First-principles data

According to r²SCAN, cubic strontium nickel tungstate (Fm-3m, #225) has an atomic volume of 12.3 A^3/atom. Experiment gives Sr2NiWO6 (I4/m) a volume of 12.22 Å³/atom (diffraction).
According to GGA-PBE, Na2ReCl6 (Fm-3m, #225) has a maximum spin magnetic moment on a single atom of 2.478 Bohr magnetons.
According to r²SCAN, Ag3Cu3Sn2 (Pmm2) (-2% biaxial strain in the (001) plane) has a N(E) within ~0.2 eV of E_F of 0.267 states/eV per atom and a mean biaxial stress (tension positive) of -2.228 GPa.
According to MACE-MPA-0 (machine-learned potential), ordered Hf0.25Zr0.5Ti0.25Se2 (R3m, #160) (at 6 GPa) has an atomic volume of 20.2 A^3/atom.
At the revPBE level, LaYCu2Sb4 (P4mm, #99) shows a N(E) within ~0.2 eV of E_F of 0.308 states/eV per atom.
According to GGA-PBEsol, Tl3NbS2Se2 (Fmm2, #42) ((001) plane strained biaxially by -1.2%) has an a-axis lattice constant of 10.33 Å, a b lattice parameter of 11.11 Å, a c-axis lattice parameter of 7.783 Å, a density of 6.904 g cm⁻³, a mean nearest-neighbour distance of 2.591 Å and a minimum first-shell distance around Tl of 3.037 Å.
According to GGA-PBEsol, Ta3SnO6 (P63/mcm) has a density of 9.012 g cm⁻³, a mean nearest-neighbour distance of 2.139 Å, an a-axis lattice constant of 5.061 Å, a c-axis lattice parameter of 12.58 Å and an O-site bond length averaged over the 3 nearest neighbours of 2.102 Å.
At the PET-MAD-S 1.6 (machine-learned potential) level, cubic niobium carbide (remark: without LO-TO splitting) shows a top zone-centre optical mode of 409 cm^-1. Experimentally, NbC (Fm-3m) has a zone-centre TO phonon of 17 THz, or 567 cm⁻¹ (zone-centre optical mode, TO and LO not distinguished).
According to r²SCAN, In4Te2SeS (Cm) has a computed band-gap energy of 0.36 eV.
At the PBE+D3(BJ) level, Ca2CdGe (Fmmm, #69) shows a N(E) within ~0.2 eV of E_F of 0.346 states/eV per atom.
According to PET-MAD-S 1.6 (machine-learned potential), wurtzite AlSb (P63mc) has a total energy per atom referenced to the zinc-blende (B3) structure of 8.53 meV per atom.
At the GFN1-xTB (tight binding) level, CoNi3Si8 (R-3m, #166) (under +3.38% shear between [1-100] and [11-20]) shows a strain energy of 1.202 meV per atom and a shear component of the stress tensor of 0.704 GPa.
At the EAM (force field) level, PtCu2Al3 (Fmm2) (remark: without LO-TO splitting) shows a top zone-centre optical mode of 331 cm^-1.
At the MACE-MPA-0 (machine-learned potential) level, CoCuCr4O8 (F-43m, #216) (remark: not the ground state) shows a Voigt–Reuss–Hill shear modulus of 42.87 GPa, a VRH Young's modulus of 117.4 GPa, an elastic tensor component C11 of 181.7 GPa, an elastic tensor component C12 of 134.4 GPa, an elastic tensor component C44 of 63.84 GPa and a Poisson's ratio ν_H in the Hill approximation of 0.370.
According to GGA-PBEsol, Ni2MgGe (Fm-3m, #225) has a lowest zone-center optical phonon frequency (negative if imaginary) of 138.9 cm^-1.
According to r²SCAN, TaW3Ag (Cm, #8) ([001] axis strained uniaxially by +2%) has a strain energy of 6.563 meV per atom and a tension-positive uniaxial stress of 6.158 GPa.